Computed values

| Formula | Space group | System | Theory | Remark | Result | lab value |
|---|---|---|---|---|---|---|
| nickel selenide | P4<sub>2</sub>/mmc, no. 131 | - | r²SCAN+rVV10 | - | electronic DOS in a window of about ±0.4 eV centered on the Fermi energy 0.675 states/eV per atom | - |
| scandium tin oxide (Sc<sub>4</sub>SnO<sub>8</sub>) | C2/m, no. 12 | - | r²SCAN | - | minimum optical phonon frequency ω<sub>min</sub> at the Γ point (imaginary modes negative) 105.5 cm⁻¹; mean electronic dielectric constant ε<sub>∞</sub> 3.809; directionally averaged long-wavelength refractive index 1.952 | - |
| silver nitrate | R-3c, no. 167 | - | r²SCAN | - | volume 13.0 Å3/atom | AgNO3 (Pbca): volume = 12.97 Å³/atom (diffraction) |
| Co-Pd-Ag-In compound CoPdAgIn | Pmmm, no. 47 | +3% [001]/[010] shear strain | LDA | doubtful: it relaxed to a cell whose proportions differ from the given one's by over 8% | electronic DOS in a window of about ±0.2 eV centered on the Fermi energy 0.929 states/eV per atom; ⟨v<sub>F</sub>⟩ 2.193 10⁵ m/s; spin polarisation in the vicinity of the Fermi level -71.27 %; highest spin moment of any atom 0.922 Bohr magnetons; elastic strain energy 2.399 meV atom⁻¹; shear stress 1.722 GPa | - |
| Hf2WRu | P4/mmm | - | SevenNet-l3i5 (machine-learned potential) | - | bulk elastic modulus 168 GPa | - |
| Sn2TeSe4S2 | C2 | - | MS0 | - | effective mass of electrons 0.50 mₑ | - |
| strontium iron cobalt silicide (SrFeCoSi<sub>2</sub>) | I-4m2, no. 119 | (001) in-plane biaxial strain of +2.25%, no out-of-plane cell relaxation | HSE06 | without LO-TO splitting | maximum zone-center phonon frequency (no LO-TO splitting) 404 cm⁻¹ | - |
| LaCu4In | F-43m | - | MACE-MPA-0 (machine-learned potential) | - | volume 17.0 Å3/atom | - |
| cesium rubidium calcium arsenide (CsRbCa<sub>2</sub>As<sub>2</sub>) | P4mm, no. 99 | cell parameters taken from CsRbCa<sub>2</sub>P<sub>2</sub> | RS-DDH | - | theoretical E<sub>g</sub> 2.38 eV | - |
| Hf<sub>2</sub>Zr<sub>2</sub>CN<sub>3</sub> | P3m1, no. 156 | - | r²SCAN | - | ΔH<sub>f</sub> -1.64 eV per atom | - |
| In2Sn2BiSb | P-4m2 | - | r²SCAN+rVV10+SOC | - | electronic DOS in a window of about ±0.4 eV centered on the Fermi energy 0.449 states/eV per atom | - |
| Pb<sub>5</sub>Ge<sub>3</sub>Si<sub>2</sub> | R3m, no. 160 | cell parameters taken from Sn<sub>5</sub>Ge<sub>3</sub>Si<sub>2</sub> | HSE06 | - | theoretical E<sub>g</sub> 0.00 eV | - |
| cadmium tin selenide (Cd<sub>5</sub>Sn<sub>3</sub>Se<sub>8</sub>) | R-3m, no. 166 | - | PET-OMat-S (machine-learned potential) | - | minimum optical phonon frequency ω<sub>min</sub> at the Γ point (imaginary modes negative) -25.51 cm⁻¹ | - |
| B<sub>4</sub>P<sub>3</sub>Sb | P3m1, no. 156 | -0.5% [1-100] uniaxial strain | PET-OMat-S (machine-learned potential) | - | minimum optical phonon frequency ω<sub>min</sub> at the Γ point (imaginary modes negative) 83.95 cm⁻¹ | - |
| Ag<sub>2</sub>GeCdCl<sub>6</sub> | R3, no. 146 | - | evGW0@r²SCAN | - | theoretical minimum direct energy gap 4.717 eV | - |
| MnSiAl | P4<sub>2</sub>/mmc, no. 131 | - | PBEsol+SOC | - | net magnetization 0.32 μB/atom | - |
| MgSn<sub>2</sub>S<sub>2</sub>Se | Immm, no. 71 | - | r²SCAN | - | ΔH<sub>f</sub> -0.75 eV per atom | - |
| CdPbSe2 | C2/m | - | r²SCAN | - | volume 26.2 Å3/atom | - |
| In<sub>4</sub>Ga<sub>3</sub>P<sub>3</sub>As<sub>4</sub> | R3m, no. 160 | -3% [0001] uniaxial strain | r²SCAN | - | elastic strain energy 8.608 meV atom⁻¹; uniaxial stress (tension positive) -3.665 GPa | - |
| V<sub>2</sub>SiO<sub>5</sub> | I4<sub>1</sub>/amd, no. 141 | -1.5% [001] uniaxial strain | HSE06 | - | net magnetization 0.50 μB/atom | - |
| vanadium monoxide | R-3m, no. 166 | - | PBEsol+DMFT | - | largest screened d-shell local moment in the paramagnetic phase 0.515 Bohr magnetons; highest instantaneous on-site magnetic moment of the d electrons 1.787 Bohr magnetons; QP mass enhancement 1.870 | - |
| Ba-Pd-In-Sn compound BaPdInSn | R3m, no. 160 | - | AM05 | - | electronic DOS in a window of about ±0.2 eV centered on the Fermi energy 0.511 states/eV per atom; ⟨v<sub>F</sub>⟩ 5.313 10⁵ m/s | - |
| Au-Zn-Ag compound Au<sub>10</sub>ZnAg | C2/m, no. 12 | - | PBEsol | - | bulk elastic modulus 165 GPa | - |
| MgLa<sub>2</sub>GeO<sub>6</sub> | R-3, no. 148 | at p = 15 GPa | PET-OMAD-S (machine-learned potential) | without LO-TO splitting | maximum zone-center phonon frequency (no LO-TO splitting) 780 cm⁻¹ | - |
| Hf3ZrB2S2 | P3m1 | - | MACE-MPA-0 (machine-learned potential) | - | volume 16.1 Å3/atom | - |
| Hf<sub>3</sub>CO<sub>2</sub> | Immm, no. 71 | -1% (001) biaxial strain | r²SCAN | - | minimum optical phonon frequency ω<sub>min</sub> at the Γ point (imaginary modes negative) 97.91 cm⁻¹ | - |
| indium germanide (InGe<sub>2</sub>) | C2/m, no. 12 | - | LDA | - | theoretical E<sub>g</sub> 0.00 eV | - |
| Ag<sub>2</sub>Ga<sub>2</sub>S<sub>3</sub>Se | C2, no. 5 | - | r²SCAN | - | volume 22.3 Å3/atom | - |
| CuAgB<sub>2</sub>S<sub>2</sub>Se<sub>2</sub> | C2, no. 5 | +1.6% (010) biaxial strain | HISS | - | theoretical E<sub>g</sub> 3.03 eV | - |
| BaYAgSe3 | Cmcm | on the lattice of BaYAgTe3 | LDA | - | theoretical E<sub>g</sub> 1.30 eV | - |
| BeZnTeSe | Cc, no. 9 | - | r²SCAN | - | harmonic average of the effective mass of holes over crystal directions 0.305 mₑ; frequency of the highest optical mode at Γ in the computed cell 485.7 cm⁻¹; mixing energy relative to BeZnTe<sub>2</sub> and BeZnSe<sub>2</sub> in the I-42d structure 20.61 meV atom⁻¹ | - |
| Sr-Ag-Au-Bi compound Sr<sub>4</sub>Ag<sub>3</sub>AuBi<sub>4</sub> | Cm, no. 8 | - | vdW-DF-cx | doubtful: it includes the strain energy of another functional's geometry | mixing energy relative to SrAuBi and SrAgBi in the P63mc structure 0.359 meV atom⁻¹ | - |